Computed values

| Crystal | Space group | Functional | V/N [Å³ per atom] | expt. |
|---|---|---|---|---|
| CaMoO4 (calcium molybdenum oxide) | Cmcm | r2SCAN meta-GGA | 14.7 | CaMoO4 (I41/a): volume = 12.99 Å³/atom (298 K, diffraction) |
| Bi2Au3NaCs2 | R3m | r²SCAN+rVV10 | 33.1 | - |